According to MACE-MPA-0 (machine-learned potential), Bi6O8Te [No. 148] has a volume per atom of 21.3 Å³ per atom. According to r²SCAN, cubic ZrO2 has a volume per atom of 11.0 Å³ per atom. In the lab, it shows a volume of 10.99 Å³/atom (diffraction). At the MACE-MPA-0 (machine-learned potential) level, Sc3AlSe3S3 [No. 146] shows a volume per atom of 21.9 Å³ per atom. At the rVV10 level, C4H10Se [No. 4] (at 3 GPa) shows a volume per atom of 7.8 Å³ per atom. According to r²SCAN, 33R-SiC [No. 160] (+2.4% biaxial strain in the (10-10) plane) has a volume per atom of 10.8 Å³ per atom. In experiments on unstrained SiC (P3m1), the volume is 10.34 Å³/atom (diffraction). At the SevenNet-l3i5 (machine-learned potential) level, K2GeBr6 [No. 87] shows a volume per atom of 32.8 Å³ per atom. According to r²SCAN, Cs2NaTiCl6 [No. 225] (at 6 GPa) has a volume per atom of 24.0 Å³ per atom. According to SevenNet-l3i5 (machine-learned potential), ScAl6BAs8 [P3m1] has a volume per atom of 23.0 Å³ per atom. According to GGA-PBEsol, Li5RuO4 [No. 12] has a volume per atom of 10.0 Å³ per atom. At the GGA-PBEsol level, YWO4 [No. 88] (at 3 GPa) shows a volume per atom of 11.9 Å³ per atom. At the PET-MAD-S 1.6+D3(BJ) (machine-learned potential) level, C14H30Cl2N4O8 [No. 1] (at 1 GPa) shows a volume per atom of 7.8 Å³ per atom. As measured, C14H30Cl2N4O8 (P1) at ambient pressure has a volume of 8.63 Å³/atom (293 K, diffraction). According to r²SCAN, Ba2ScBiTi2O9 [No. 65] has a volume per atom of 12.9 Å³ per atom. At the GFN1-xTB (tight binding) level, Ga7P2As4Sb [No. 160] (at 4 GPa) shows a volume per atom of 22.8 Å³ per atom. According to GGA-PBEsol, B2 NiTi has a volume per atom of 13.1 Å³ per atom. As measured, NiTi (P21/m) has a volume of 13.70 Å³/atom (diffraction). According to PET-OMat-S (machine-learned potential), HfRuNi4 [No. 216] has a volume per atom of 12.7 Å³ per atom. At the BEEF-vdW level, LiHgPS4 [I-4] shows a volume per atom of 24.5 Å³ per atom.